First-principles data

Calculations on CsRb3TlBr5 (space group P1) with HSE12s yield an atomic volume of 42.7 Å³ per atom.
Calculations on chalcopyrite AgGaTe₂ (-3% biaxial strain in the (110) plane) with PBEsol yield an atomic volume of 28.9 Å³ per atom. When unstrained AgGaTe2 (I-42d) is measured, the volume is 29.51 Å³/atom (diffraction).
Calculations on InGaTe₂ (space group No. 140) (-0.5% uniaxial strain along [100]) with Hartree-Fock+SOC yield an atomic volume of 38.4 Å³ per atom.
With vdW-DF2, we obtain for La₆SbAs₃Se₂ (space group No. 5) an atomic volume of 32.6 Å³ per atom.